Calculations on the Ta-Cu compound TaCu (R-3m) with PET-OMAD-S (machine-learned potential) yield a compression modulus of 183 GPa. With GGA-PBE, we obtain for GeHf5N8 (I-4) (biaxially strained by -1.5% in the (001) plane) a directional harmonic mean hole mass ⟨1/m_h*⟩⁻¹ of 1.543 m₀, an energy difference ΔE with respect to the unstrained lattice of 2.559 meV per atom and a mean in-plane stress σ_∥ (positive = tensile) of -1.626 GPa. Calculations on the cobalt nickel silicide CoNi3Si4 (Pm) (uniaxial strain ε = +2% along [010]) with GGA-PBE yield a cell volume per atom of 12.1 Å^3/atom. With rSCAN, we obtain for Bi2WO6 (Cmce) (remark: doubtful: it includes the strain energy of another functional's geometry) a formation energy per atom of -1.83 eV/atom. Measurements on Bi2WO6 (Pca21) find a formation enthalpy of -1441 kJ/mol, or -1.659 eV/atom (oxide-melt solution calorimetry). Calculations on the scandium indium nitride Sc5In2N7 (I4/mmm) (under 9 GPa) with PET-OMat-S (machine-learned potential) yield a cell volume per atom of 11.5 Å^3/atom. Calculations on the tantalum niobium nitride Ta3Nb4N7 (I4mm) with TPSS (remark: doubtful: it includes the strain energy of another functional's geometry) yield a relative energy vs. the I4/mmm ordering with 57% heteroatomic pairs of 7.046 meV per atom. With MEAM (force field), we obtain for L10 CuNi (uniaxial strain ε = -0.5% along [110]) an energy difference ΔE with respect to the unstrained lattice of 0.096 meV per atom and a σ (uniaxial, tension positive) of -0.540 GPa. With GGA-PBE, we obtain for the Cr-Fe compound CrFe3 (C2/m) a magnetization M of 0.00 μB per atom. Calculations on ordered W0.5Mo0.5S2 (Pm) (+2.25% biaxial (001) strain at constant perpendicular cell length) with PBE+D3(BJ) yield a static dielectric constant of 12.7. Calculations on GdPtHgMg (F-43m) (at 1.5 GPa) with GGA-PBEsol yield a DOS within ~0.2 eV of E_F of 0.605 states/eV per atom, a spin polarisation near the Fermi level of -4.89 % and a largest atomic spin magnetic moment of 6.981 μ_B. With GGA-PBEsol, we obtain for the Mn-Co-Ni compound MnCoNi6 (P4/mmm) (uniaxial strain ε = -1% along [110]) a DOS within ~0.2 eV of E_F of 1.175 states/eV per atom, a spin polarisation near the Fermi level of -60.41 %, a largest atomic spin magnetic moment of 3.206 μ_B, an energy difference ΔE with respect to the unstrained lattice of 1.001 meV per atom and a σ (uniaxial, tension positive) of -2.998 GPa. With PET-MAD-S 1.6 (machine-learned potential), we obtain for the yttrium scandium indium nitride YScInN3 (P3m1) (remark: without LO-TO splitting) a highest-frequency Γ mode without LO–TO splitting of 611 cm⁻¹. With r²SCAN+rVV10, we obtain for the magnesium cadmium mercury telluride MgCdHgTe3 (P3m1) a cell volume per atom of 34.4 Å^3/atom. Calculations on ordered Sn0.75Si0.25 (P-4m2) (biaxially strained by -4.5% in the (100) plane) with PET-OMAD-S (machine-learned potential) yield a cell volume per atom of 29.2 Å^3/atom. With GGA-PBEsol, we obtain for the palladium nickel silicide PdNiSi2 (Pmn21) a cell volume per atom of 13.3 Å^3/atom. With GGA-PBE, we obtain for the calcium titanium niobium oxide Ca2TiNbO6 (P4/mmm) (cell parameters taken from Sr2TiNbO6) a DOS within ~0.2 eV of E_F of 0.228 states/eV per atom. Calculations on ZrNbTi2Si4 (Pmmm) with GGA-PBEsol yield a cell parameter a of 3.639 Å, a b of 4.449 Å, a unit cell dimension c of 7.584 Å, a ρ of 5.305 g/cm^3 and a mean nearest-neighbor separation of 2.598 Å. With GGA-PBEsol, we obtain for cubic perovskite potassium niobate (biaxially strained by -2% in the (001) plane) an energy difference ΔE with respect to the unstrained lattice of 16.40 meV per atom and a mean in-plane stress σ_∥ (positive = tensile) of -10.49 GPa. With GGA-PBEsol, we obtain for Li2GeMoO6 (R-3) a directional harmonic mean hole mass ⟨1/m_h*⟩⁻¹ of 1.914 m₀. Calculations on TaNbCSi (P4/mmm) with MACE-MPA-0 (machine-learned potential) yield a cell volume per atom of 13.9 Å^3/atom. Calculations on ScTiN2 (Pmmn) with DFT-LDA yield a DOS within ~0.2 eV of E_F of 0.301 states/eV per atom. Calculations on rutile magnesium fluoride (biaxially strained by -2% in the (001) plane) with GGA-PBE yield a cell parameter a of 4.590 Å, a unit cell dimension c of 3.125 Å, a ρ of 3.142 g/cm^3, a mean nearest-neighbor separation of 1.971 Å, a minimum distance from Mg to its nearest neighbors of 1.971 Å and a longest Mg bond length in the first coordination shell of 2.017 Å. When unstrained MgF2 (sellaite, P42/mnm) is measured, the density is 3.148 g/cm³ (artificial material). When unstrained MgF2 (sellaite, rutile type, P42/mnm) is measured, a = 4.621, c = 3.05 Å (291 K, X-ray diffraction). With DFT-LDA, we obtain for Ga4Al2Sb2PN3 (Pm) (+1.6% uniaxial strain along [001]) a calculated band-gap energy of 0.00 eV. Calculations on Hf3Ru3BiAs2 (P3) (+4.5% biaxial strain in the (0001) plane, other dimensions held) with GGA-PBE yield a DOS within ~0.2 eV of E_F of 0.587 states/eV per atom.